Computed values

gallium orthotantalate (GaTaO<sub>4</sub>) (space group Cmmm, No. 65), N<sub>O</sub> defect (next to 1 Ga and 2 Ta), 1 in 16 by HSE06 → theoretical maximum gap around the Fermi energy 2.531 eV, theoretical energy gap between occupied and unoccupied states 2.531 eV, total spin moment m<sub>s</sub> of the cell 1 Bohr magnetons, maximum atom-resolved spin moment 0.686 Bohr magnetons; vs measured: undoped GaTaO4 (P2/c): band gap = 4.61 eV (powder, diffuse reflectance)
ordered LaCd<sub>0.5</sub>Zn<sub>0.5</sub>AsO (space group P-4m2, No. 115) by PBEsol → theoretical maximum gap around the Fermi energy 0.789 eV, theoretical energy gap between occupied and unoccupied states 0.789 eV